Computed values

Formula; Symmetry; Case; experiment; Theory; Remark; Result
FeCo2Ga; Fm-3m; -; -; r2SCAN+rVV10; -; "density of states within about 0.4 eV of the Fermi level 0.448 states/eV per atom; spin polarisation near the Fermi level -18.89 %; largest spin moment on one atom 2.955 μB"
tetragonal Tl2CuAgCl6; I4/mmm; neutral Tl(Cl) center (site 2 of 2), 30-atom supercell, elemental reference states; -; HSE06; doubtful: it includes the strain energy of another functional's geometry; defect formation energy -0.45 eV
cubic HgMg3Te4; P-43m; -; -; mBEEF; -; energy of formation -0.83 eV/atom
orthorhombic GaZn3Hf2; Pmm2; Au(Zn) center (next to 2 Ga and 1 Zn), substitution level 1/18; -; r2SCAN; -; "lattice constant a 3.147 Å; lattice constant b 4.280 Å; lattice constant c 7.412 Å; mean distance from the doped site to its 3 nearest neighbours 2.529 Å; change in volume per atom 0.658 %"
tetragonal GaIn2AsSb2; I-4m2; (100) surface, 11.0 Å thick film; -; HISS+SOC; -; calculated band gap 1.14 eV
tetragonal RhMoZr2; P4/mmm; neutral Zr(Rh) center, calculated in a cell of 32 atoms; -; HSE06; -; density of states within about 0.4 eV of the Fermi level 0.643 states/eV per atom
rhombohedral Sn3Au2; R-3c; (10-10) surface, 8.4 Å thick film; -; r2SCAN; doubtful; density of states within about 0.2 eV of the Fermi level 0.352 states/eV per atom
tetragonal Zn2AuPt3; P4/mmm; neutral Vac(Pt) center (next to 4 Pt and 8 Zn), calculated in a cell of 24 atoms; -; optPBE-vdW; -; density of states within about 0.4 eV of the Fermi level 0.336 states/eV per atom
CeIr2Ge2; P4/nmm; -; -; r2SCAN; -; net moment 0.16 μB/atom
SrRu2O6; P-31m; (10-11) surface, 6.8 Å film; bulk SrRu2O6 (P-31m): band gap 0.4 eV (single crystal, 10 K, Ru L3 RIXS); HSE06; -; calculated band gap 0.60 eV
Ca3Co4Ga2; C2/m; (001) surface, 7.7 Å film; -; r2SCAN; -; work function 2.98 eV
Hf4RhCu; P4/mmm; (110) surface, 9.0 Å film; -; BEEF-vdW; -; density of states within about 0.2 eV of the Fermi level 0.801 states/eV per atom
triclinic HfAgLiBa2S5; P-1; -; -; PBE0; -; calculated band gap 2.31 eV
Ba2LaFeO6; Fm-3m; -; -; MS2; not the ground state; calculated band gap 0.94 eV
chalcopyrite AlGaAs2; -; (110) surface, 18.0 Å thick film; -; r2SCAN; -; surface energy 0.81 J/m2
orthorhombic Al2GaAg3; Pmmn; (010) surface, 13.1 Å thick film; -; PBEsol; -; density of states within about 0.2 eV of the Fermi level 0.244 states/eV per atom